Computed values

Q: What does optB88-vdW give for W2Mo2Se5Te3 [P3m1] (remark: doubtful: it includes the strain energy of another functional's geometry)?
A: The formation energy is -0.31 eV/atom.

Q: What does MACE-MPA-0 (machine-learned potential) give for ordered PbSe0.5Te0.5 [P3m1]?
A: The volume is 41.4 Å³/atom.

Task: estimate the PET-OMat-S (machine-learned potential) result for LaGaGe [P-6m2].
Answer: formation energy -0.73 eV/atom

Q: What does DFT (r2SCAN) give for MnSe2O6 [P2_1/c] (under uniaxial strain of +3% in the [001] direction)?
A: The lattice constant a is 5.102 Å, the lattice constant b is 6.613 Å, the lattice constant c is 9.073 Å, the density is 4.059 g/cm³, the mean distance to the nearest neighbour is 1.744 Å and the shortest distance from Se to its first shell of neighbours is 1.719 Å.
As measured, MnSe2O6 (P21/c) has a = 5.061, b = 6.66 Å (single crystal, single-crystal X-ray diffraction, on the paper's own axes).

Task: estimate the DFT (PBEsol) result for Cs6ZnSnTe6 [Cm] (remark: doubtful).
Answer: hole mass (harmonic mean over directions) 4.029 m_e

Task: estimate the DFT (PBE) result for TiO2 [Fm-3m] (in the unit cell of HfO2).
Answer: calculated band gap 1.00 eV
Measurements on unstrained TiO2 (phase not stated) find a band gap of 3.03 eV (300 K).

Q: What does MACE-MPA-0 (machine-learned potential) give for ScTaO4 [I4_1/a]?
A: The volume is 11.2 Å³/atom.

Q: What does DFT (LDA) give for Cu2TaN2Br [P-6m2]?
A: The density of states within about 0.2 eV of the Fermi level is 0.719 states/eV per atom.

Task: estimate the DFT (LDA) result for ordered NiGe0.25Si0.75 [R3].
Answer: formation energy -0.41 eV/atom

Q: What does GFN1-xTB (tight binding) give for InGa3Al2P6 [Pm]?
A: The elastic Debye temperature is 379.0 K.

Task: estimate the AM05 result for MnRu3Pt2Pd2 [Pmmm] (in the unit cell of MnFe3Pt2Pd2).
Answer: net magnetic moment 0.15 μB/atom

Task: estimate the BLYP result for tetragonal HfO2.
Answer: volume 11.8 Å³/atom
In experiments on HfO2 (P21/c), the volume is 11.53 Å³/atom (diffraction).

Task: estimate the MACE-MPA-0+D3(BJ) (machine-learned potential) result for vacancy-ordered double perovskite Cs2TeI6 (under uniaxial strain of -1% in the [111] direction).
Answer: energy relative to the unstrained cell 0.293 meV/atom and uniaxial stress, positive in tension -0.209 GPa

Q: What does DFT (PBEsol) give for LaLuAl2O6 [P-3m1]?
A: The mean electron effective mass is 0.38 m_e.

Task: estimate the DFT (r2SCAN) result for Na4MnN2S [P4/mmm] (pressurized to 4.5 GPa).
Answer: density of states within about 0.2 eV of the Fermi level 0.226 states/eV per atom

Q: What does CHGNet 0.3.0 (machine-learned potential) give for HfZrCN [R3m] (-2.4% biaxial strain in the (10-10) plane)?
A: The energy relative to the unstrained cell is 14.48 meV/atom and the mean in-plane stress, positive in tension is -7.866 GPa.